Cs1 Fe1 K2 O4 in Fmm2, no. 42 / r2SCAN+U / atomic volume 19.3 Å³ per atom
Os1 Ti1 W2 in F-43m, no. 216 / DFT-PBE / formation enthalpy -0.22 eV/atom
TiVF8 in P4/mmm, element: V / PBEsol+U+V / average linear-response Hubbard U 5.75 eV / average metal–ligand intersite Hubbard V from linear response 1.24 eV / d-orbital contribution to the valence band maximum from PBEsol+U+V 46 %
Li1 O9 Te2 V1 in P-1, no. 2 / r2SCAN+U / net magnetization 0.00 μ_B/atom
F3 Mn1 in C2/c, no. 15 / r2SCAN+U / specific capacity Q at full Li insertion 116 mAh/g / V_avg for Li intercalation 4.08 V
NaEuBO3 in C2/c / r2SCAN+U, with Eu²⁺ and U = 5 eV / r2SCAN+U bandgap with 4f electrons treated as valence 2.34 eV
B1 F4 I1 Mg1 in P3, no. 143 / DFT (r2SCAN) / net magnetization 0.00 μ_B/atom
Fe1 O4 Os1 in P21/c, no. 14, start: r²SCAN / spin-polarised G0W0@r2SCAN / energy of the lowest unoccupied d state above the CBM (G0W0 from r2SCAN) 0.00 eV
CsRbSe2 in P-62m / r2SCAN+rVV10 / volumetric mass density 3.80 g/cc / energy relative to competing phases 24 meV/atom / cohesion energy 2.88 eV/atom
Pt3Ga7 in Im-3m / DFT-PBE / atomic volume 17.6 Å³ per atom
Co2 Ge1 Se3 in P21, no. 4 / DFT (r2SCAN) / bulk modulus B 123 GPa
Li2 S4 Sn1 Zn1 in Pc, no. 7 / r2SCANh / computed smallest direct band-gap energy Eg,dir 3.41 eV / computed band gap with SOC 3.40 eV / volumetric mass density 3.17 g/cc / energy relative to competing phases -19 meV/atom; vs expt.: band gap 2.87 eV (powder, diffuse reflectance); Li2 S4 Sn1 Zn1 (phase not stated): density 3.173 g/cm³ (calculated from X-ray cell)